{"formula": "Pb3HfZrTiO9", "sg": "P3m1, No. 156", "case": "(0001)-plane biaxial strain: +2%", "xc": "GGA-PBEsol", "reciprocal of the direction-averaged inverse hole effective mass [m_e]": 0.700, "strain energy per atom [meV per atom]": 9.161, "avg. in-plane stress (+ = tension) [GPa]": 5.550}
{"formula": "Cs2RbInF6", "sg": "Fm-3m, No. 225", "xc": "r²SCANh", "calculated direct band gap [eV]": 7.643}
{"formula": "Sn3N4", "sg": "P63/m, No. 176", "case": "at 20 GPa", "xc": "PBEsol+D3(BJ)", "calculated E_gap [eV]": 0.74, "experiment": "Sn3N4 (Fd-3m) at ambient pressure: band gap = 1.6 eV (powder, soft X-ray absorption and emission spectroscopy)"}
{"formula": "BiSbSeTe2", "sg": "Cm", "case": "-0.8% uniaxial strain along [100]", "xc": "PBEsol+D3(BJ)", "calculated E_gap [eV]": 0.19}
{"formula": "SnGe4Pb", "sg": "C2, No. 5", "xc": "optB88-vdW", "V/N [Å³/atom]": 26.3}
{"formula": "TaNbAsP", "sg": "Cm", "case": "+2.4% uniaxial strain along [010]", "xc": "r²SCAN", "longest P bond length in the first coordination shell [angstrom]": 2.576, "mean lateral strain ε_lat [%]": -0.813}
{"formula": "NbMo3N4", "sg": "C2/m, No. 12", "xc": "revPBE+SOC", "remark": "doubtful: it includes the strain energy of another functional's geometry", "formation energy [eV atom⁻¹]": -0.38}
{"formula": "TaHfSe4", "sg": "P2/m, No. 10", "xc": "r²SCAN+rVV10", "DOS within ~0.2 eV of EF [states/eV per atom]": 0.331}
{"formula": "NaYbS2", "sg": "R-3m", "case": "-2% uniaxial strain along [0001]", "xc": "r²SCAN", "lattice parameter a [angstrom]": 3.907, "c-axis lattice parameter [angstrom]": 19.37, "volumetric mass density [g/cm3]": 5.061, "mean nearest-neighbour distance [angstrom]": 2.734, "shortest Na nearest-neighbour distance [angstrom]": 2.862, "longest Na bond length in the first coordination shell [angstrom]": 2.862, "experiment": "unstrained NaYbS2 (rhombohedral alpha-NaFeO2 delafossite, R-3m): a = 3.895, c = 19.831 Å (hexagonal setting, X-ray diffraction)"}
{"formula": "In4P2AsSb", "sg": "P-42m, No. 111", "xc": "GFN1-xTB (tight binding)", "V/N [Å³/atom]": 28.7}
{"formula": "hcp Ag", "sg": "P63/mmc", "xc": "SCC-DFTB (tight binding)", "DOS within ~0.2 eV of EF [states/eV per atom]": 0.354, "mean Fermi speed [10⁵ m/s]": 10.75}
{"formula": "HfSnO4", "sg": "P21212", "xc": "r²SCAN", "volumetric mass density [g/cm3]": 8.321, "mean nearest-neighbour distance [angstrom]": 2.030, "lattice parameter a [angstrom]": 4.845, "b [angstrom]": 5.199, "c-axis lattice parameter [angstrom]": 5.724, "average distance from the Sn site to its 7 nearest neighbors [angstrom]": 2.251}